Crystal & Space group & System & Functional & Remark & Result & lab value \\
\hline
Sc2SbTe & R-3m & on the lattice of Sc2SbSe & hybrid DFT (HSE06) & - & lowest zone-centre optic mode frequency (negative when imaginary) 142.8 cm^-1 & - \\
scheelite ScVO$_4$ & - & +1.5% biaxial strain in the (001) plane & hybrid DFT (HSE06) & - & calculated minimum vertical band gap 3.942 eV & unstrained ScVO4 (I41/amd): optical gap 3.49 eV (77 K, lowest band of the luminescence excitation spectrum) \\
ordered In$_{0.5}$Ga$_{0.5}$VO$_4$ & C2/m & - & WC & doubtful: it includes the strain energy of another functional's geometry & ΔH$_f$ -2.2 eV atom⁻¹ & - \\
ordered Mg$_{0.8}$Zn$_{0.2}$O & R$\bar{3}$m & - & DFT (r2SCAN) & - & total (electronic + ionic) dielectric constant 12 & - \\